Formula, Symmetry, System, Theory, Calculated Eg [eV], expt.
Pb3Se4Sn2Te, R3m, "(11-20) facet, 6.5 Å film", HSE, 0.89, -
CaGe2P2, R-3m, -, r²SCAN, 0.00, -
AuCuSi2Y2, P-6m2, "(11-20) facet, 4.2 Å film", GGA-PBEsol, 0.23, -
silicon monotelluride, C2, "sheet, 1 layer", HSE06+D3, 1.10, "bulk SiTe (amorphous): optical gap 1.24 eV (mobility edge to mobility edge transition, pump-probe reflectivity)"
MgS2Sc, R-3m, "(11-20) facet, 5.4 Å film", HSE, 0.00, -
Se4SnZr, P2_1/m, "sheet, 2 layers", HSE12s, 1.34, -
GeHf, Fm-3m, -, optB88-vdW, 0.00, "GeHf (Pnma): band gap 0 eV (metallic, no gap)"
Ti4C3O, R-3m, -, LDA, 0.00, -